Computed values

Formula	Symmetry	System	measured	Theory	Remark	Highest zone-center phonon frequency [cm-1]
GaBP2	P3m1	-	-	PET-OMAD-S (machine-learned potential)	without LO-TO splitting	698
BaCu2GeS4	P3121	+1.6% (0001) biaxial strain, out-of-plane dimension fixed	-	DFT-PBEsol	without LO-TO splitting	370
Mg3Zn3S2Se4	Cm	-	-	hybrid DFT (HSE06)	without LO-TO splitting	347
HfV4	C2/m	-	-	MACE-MPA-0 (machine-learned potential)	doubtful: it relaxed to a cell whose proportions differ from the given one's by over 8%; without LO-TO splitting	217
InGaAl2N4	R3m	-	-	DFT-PBEsol	without LO-TO splitting	766
TaPt2	Immm	[100]–[010] shear strain: +1.2%	-	PET-MAD-S 1.6 (machine-learned potential)	without LO-TO splitting	166
Zr2SSe2Te	Cm	-	-	rVV10	without LO-TO splitting	283
RuAl2	I4/mmm	-	-	GAM	without LO-TO splitting	459
Sc3ZnAl2	P4/mmm	biaxially strained by +1.5% in the (110) plane	-	MACE-MPA-0 (machine-learned potential)	without LO-TO splitting	268
Ag2S3	Fdd2	-	-	DFT-PBEsol	without LO-TO splitting	440
CsAgSeF6	P312	on the lattice of CsKSeF6	-	DFT-PBEsol	without LO-TO splitting	495
VMoSSe3	P3m1	at the lattice parameters of NbMoSSe3	-	r²SCAN+D3(BJ)	without LO-TO splitting	424
Ge	-	at 3 gigapascals	Ge (diamond type, Fd-3m) at ambient pressure: highest zone-centre phonon = 301 cm⁻¹ (Raman scattering)	DFT-PBEsol	without LO-TO splitting	300
NbWAlCu	Pmm2	-	-	DFT-PBEsol	without LO-TO splitting	360
MoP	P-6m2	biaxially strained by -3% in the (11-20) plane	unstrained MoP (P-6m2): highest zone-centre phonon = 409 cm⁻¹ (single crystal, Raman at room temperature)	hybrid DFT (HSE06)	without LO-TO splitting	453
Ga5N4P	Imm2	-	-	hybrid DFT (HSE06)	without LO-TO splitting	683